Computed values

monoclinic Sc3GaAl2N6 (space group Cm), +1.6% uniaxial strain along [001]
functional: DFT-HSE06
calculated band gap: 3.53 eV

monoclinic Au2GeSe3 (space group Cm)
functional: DFT-PBEsol
calculated band gap: 0.00 eV

RhCu3Al3 (space group R3m)
functional: DFT-PBEsol
calculated band gap: 0.00 eV

trigonal Ta2TiSi3C6 (space group P3m1)
functional: DFT-r2SCAN
calculated band gap: 0.00 eV

hexagonal LaTiO3 (space group P6_3/mmc)
functional: DFT-HSE06
calculated band gap: 0.00 eV
experiment: LaTiO3 (orthorhombic perovskite, Pnma): band gap 0.2 eV (Mott gap)

monoclinic Hf2NbVO8F2 (space group Cm)
functional: DFT-r2SCAN
calculated band gap: 3.53 eV

WC-type NbN, +4.5% shear strain between [11-20] and [1-100]
functional: DFT-HSE06
calculated band gap: 0.00 eV
experiment: unstrained NbN (δ, cubic, Fm-3m): band gap 0 eV (a metal, no gap)

C10H7P3 (space group P-1)
functional: rVV10
calculated band gap: 1.60 eV

BaZn2As2 (space group P-3m1), +2% biaxial strain in the (0001) plane
functional: TPSSh
calculated band gap: 0.65 eV
experiment: unstrained BaZn2As2 (tetragonal ThCr2Si2-type (beta), I4/mmm): band gap 0.23 eV (ceramic, four-probe dc conductivity)

cubic CrAg3 (space group Pm-3m)
functional: TM
calculated band gap: 0.00 eV

tetragonal Mo6AlSi (space group P4/mmm), on the lattice of Fe6AlSi
functional: DFT-HSE06
remark: doubtful: it relaxed to a cell whose proportions differ from the given one's by over 8%
calculated band gap: 0.00 eV

orthorhombic In2Ga3AlAs6 (space group C222), +3% biaxial strain in the (001) plane, other dimensions held
functional: GW (G₀W₀@HSE06)
calculated band gap: 0.79 eV

cubic Sc3GaO (space group Pm-3m)
functional: DFT-HSE06
calculated band gap: 0.00 eV

orthorhombic ordered In0.25Al0.75P (space group Amm2)
functional: RS-DDH
calculated band gap: 2.05 eV

rhombohedral SnZnSi2O6 (space group R3)
functional: TM
calculated band gap: 2.53 eV

orthorhombic LuVPO (space group Pmma), +2% biaxial strain in the (100) plane
functional: DFT-PBEsol
calculated band gap: 0.00 eV